Simulation summary

- sphalerite (zinc(II) sulfide), under uniaxial strain of +2.4% in the [111] direction, other dimensions fixed: GW (G0W0@PBE) theoretical lowest direct bandgap 3.164 eV [experiment: unstrained ZnS (cubic, F-43m): band gap = 3.8 eV (single crystal)]
- WMoSe4 (P-6m2): GW (G0W0@PBE) theoretical lowest direct bandgap 1.865 eV [experiment: WMoSe4 (alloy, P63/mmc): smallest direct gap = 1.6 eV (80 K, reflectance)]
- Sn2ZrTiO6 (P4/mmm): PBE0 theoretical lowest direct bandgap 2.904 eV
- GePN3 (Amm2): PBE0@PBE theoretical lowest direct bandgap 3.083 eV
- MgPbO2, isolated sheet, +2% equibiaxial in-plane strain: HSE06@PBE theoretical lowest direct bandgap 2.933 eV
- t-hafnium dioxide, ε_biax = -0.75% in the (001) plane: GW (G0W0@LDA) theoretical lowest direct bandgap 6.546 eV [experiment: unstrained HfO2 (phase not stated): smallest direct gap = 5.9 eV]
- BaAl2ZrO6 (R32), at 1.5 GPa: HSE06@PBE theoretical lowest direct bandgap 5.077 eV
- GaAlSb2 (P3m1): HSE06@PBE theoretical lowest direct bandgap 0.839 eV
- LaPbAlTiO6 (F-43m), under uniaxial strain of +3% in the [001] direction, other dimensions fixed: HSEsol theoretical lowest direct bandgap 4.152 eV
- In2AlGaSSe3 (P3m1): PBEsol+D3(BJ) theoretical lowest direct bandgap 0.553 eV
- BiSbS3 (R3m): PBE+D3(BJ) theoretical lowest direct bandgap 0.388 eV
- Ca2NH (calcium nitride hydride) (P-3m1), keeping the Ca2NF lattice: GW (G0W0@PBE) theoretical lowest direct bandgap 2.634 eV
- ZrS2 (zirconium(IV) sulfide) (P42/nmc): hybrid DFT (HSE06) theoretical lowest direct bandgap 1.683 eV
- Cd2ZnS3 (P3m1): rSCAN theoretical lowest direct bandgap 1.590 eV
- SrC2N2S2 (C2/c): HSEsol theoretical lowest direct bandgap 4.938 eV
- SrPbZr2O6 (I-42m): vdW-DF2 theoretical lowest direct bandgap 3.542 eV
- SnZrO3 (Pm-3m): DFT (r2SCAN) theoretical lowest direct bandgap 2.100 eV
- InAlSb2 (P3m1): DFT (LDA) theoretical lowest direct bandgap 0.483 eV
- BiSbSTe2 (R3m): DFT-PBEsol theoretical lowest direct bandgap 0.176 eV
- ZrGeTe4 (Cmc21), uniaxial strain ∥ [001]: -1.2%: r²SCAN+D3(BJ) theoretical lowest direct bandgap 0.598 eV
- PbSb2O6-type CaSb2O6 (P-31m), +2.25% uniaxial strain along [1-100], other dimensions held: DFT-PBEsol theoretical lowest direct bandgap 2.892 eV
- Ca2BiTaO6 (Pmm2): PBE0@PBE theoretical lowest direct bandgap 3.885 eV
- Zn2GeSiN4 (Pc), +1% biaxial strain in (100), no Poisson relaxation: HSE06@PBE theoretical lowest direct bandgap 3.756 eV
- Cs2PbSnI6 (Pmc21), ε_biax = +0.75% in the (001) plane: DFT-PBE theoretical lowest direct bandgap 2.187 eV [experiment: Cs2PbSnI6 (alloy, Pnma): band gap = 1.35 eV (film, optical absorption onset)]
- Pb2ZrTiO6 (PZT 50/50) (Pmm2), ε_biax = -2.25% in the (100) plane: DFT (LDA) theoretical lowest direct bandgap 2.272 eV
- Ga6P5As (R3): DFT (LDA) theoretical lowest direct bandgap 0.981 eV
- S (sulphur) (P3121): GW (G0W0@PBE) theoretical lowest direct bandgap 3.187 eV
- ZnGaPS (R3m): DFT (r2SCAN) theoretical lowest direct bandgap 2.349 eV
- HfGeO4 (hafnium germanate) (P-4m2): HSE06@PBE theoretical lowest direct bandgap 2.618 eV
- CsAlO2 (cesium aluminate) (Fd-3m): DFT-PBEsol theoretical lowest direct bandgap 4.405 eV
- SrAl2HfO6 (P4/mmm): HSE06@PBE theoretical lowest direct bandgap 4.654 eV
- NaLiAl2Se4 (C2221): DFT (r2SCAN) theoretical lowest direct bandgap 3.228 eV